DFT-r2SCAN run on SmRu3B2 (P6/mmm) finished: density = 9.92 g/cm3, formation energy with respect to competing phases = 23 meV per atom, density of states at the Fermi energy = 0.61 per eV per atom
DFT-r2SCAN run on Li2MgAl (Fm-3m) finished: density = 1.58 g/cm3, formation energy with respect to competing phases = 46 meV per atom, cohesion energy = 2.21 eV atom⁻¹, density of states at the Fermi energy = 0.29 per eV per atom
DFT-PBE run on hexagonal LiZnGe (P6̄m2) finished: volume = 16.6 Å3/atom [experiment: volume 16.49 Å³/atom (diffraction)]
DFT-r2SCAN run on orthorhombic KAuS₂ (Pbam), non-spin-polarized finished: ΔH_f = -0.69 eV atom⁻¹
r²SCAN+U run on orthorhombic manganese(III) fluoride (Cmmm) finished: density = 3.08 g/cm3, formation energy with respect to competing phases = 69 meV per atom, density of states at the Fermi energy = 0.16 per eV per atom [experiment: MnF3 (triclinic, distorted rhombohedral, P-1): density 3.66 g/cm³ (powder, X-ray diffraction)]
DFT-r2SCAN run on hexagonal Lu₇Pt₃ (P6₃mc) finished: density = 12.20 g/cm3, formation energy with respect to competing phases = 43 meV per atom, cohesion energy = 5.64 eV atom⁻¹, density of states at the Fermi energy = 1.09 per eV per atom
DFT-PBE run on triclinic Cs₃LiBSe₄ (P1̄) finished: volume = 37.8 Å3/atom
r²SCAN+rVV10 run on trigonal CdZn₂P₂ (P3̄m1) finished: calculated VBM–CBM gap = 0.00 eV
DFT-PBE run on EuMg2Sb2 (P-3m1) finished: bulk modulus B_0 = 39 GPa
DFT (LDA) run on monoclinic ordered Na₀.₅Li₀.₅Si (C2/c) finished: density = 1.74 g/cm3
DFT-PBE run on tetragonal Cs₃CrO₄F (I4/mcm), species: O2, start: crystal finished: energy cost of O₂ loss = 7.17 eV per molecule, first-step weight loss due to O₂ release = 4.0 %
r²SCAN+U run on monoclinic Ac₂NiVO₆ (C2/m) finished: ΔH_f = -3.00 eV atom⁻¹
DFT-r2SCAN run on trigonal BaGaSnH (P3m1) finished: ΔH_f = -0.62 eV atom⁻¹
DFT-HSE06 run on tetragonal Li₂SrGeS₄ (I4̄2m) finished: volume = 21.0 Å3/atom [experiment: volume 20.73 Å³/atom (293 K, diffraction)]
DFT-PBE run on orthorhombic strontium scandate (Cmcm) finished: density = 4.47 g/cm3, formation energy with respect to competing phases = 26 meV per atom, cohesion energy = 6.50 eV atom⁻¹ [experiment: SrSc2O4 (Pnma): density 4.59 g/cm³]
DFT-PBEsol run on tetragonal LiCu₃ (P4/mmm) finished: density = 6.94 g/cm3, density of states at the Fermi energy = 0.31 per eV per atom
DFT-r2SCAN run on rhombohedral NaBa₂As (R3̄m) finished: volume = 49.5 Å3/atom
DFT-r2SCAN run on ZrSb (P63/mmc), no spin finished: density = 6.92 g/cm3, cohesion energy = 4.91 eV atom⁻¹, density of states at the Fermi energy = 0.655 per eV per atom
DFT-HSE06 run on cubic Cs₂NaTiF₆ (Fm3̄m) finished: calculated VBM–CBM gap = 3.31 eV
r²SCAN+U run on cubic Ba₂MnRhO₆ (Fm3̄m) finished: ΔH_f = -2.14 eV atom⁻¹
r²SCAN+U run on BaCo3Al2O7 (Cm) finished: volume = 12.3 Å3/atom
optB86b-vdW run on trigonal CaAgBr₃ (P3̄m1) finished: ΔH_f = -1.36 eV atom⁻¹
r²SCAN+rVV10 run on monoclinic KAs₄O₆F (C2/m) finished: magnetization M = 0.00 Bohr magnetons per atom
DFT-r2SCAN run on FrGdV2O7 (R3m) finished: volume = 20.6 Å3/atom
DFT-r2SCAN run on trigonal Ba₂LaFe₃O₉ (P3̄m1) finished: calculated VBM–CBM gap = 0.42 eV
PBE+U run on orthorhombic Na2CrO4 (Cmcm) finished: magnetization M = 0.00 Bohr magnetons per atom
r²SCAN+U run on orthorhombic Ac₂AlTiO₆ (Cmmm) finished: density = 8.45 g/cm3, formation energy with respect to competing phases = 17 meV per atom
DFT-r2SCAN run on orthorhombic NdNiO₃ (remark: 4f moments left out) finished: highest magnetic moment on any atom = 0.97 Bohr magnetons, μ_0M_s = 0.21 T, magnitude of the spin polarization at the Fermi level = 100 %, energetic preference for ferromagnetism over the lowest-lying alternative ordering = 16 meV per magnetic atom [experiment: ordered moment 0.8 μB (perovskite, for Nd, 0.2 K, small-moment Nd site)]
DFT-r2SCAN run on BaLuO2Cl (Cmcm) finished: ΔH_f = -3.33 eV atom⁻¹
DFT-r2SCAN run on tetragonal Mn₂RhPt (I4/mmm) finished: ΔH_f = -0.60 eV atom⁻¹
DFT-r2SCAN run on orthorhombic ordered Mg₀.₅Zn₀.₅S (Pmc2₁) finished: magnetization M = 0.00 Bohr magnetons per atom
DFT-HSE06 run on tetragonal Zn₃FeSe₄ (P4̄m2) finished: calculated minimum direct energy gap = 2.71 eV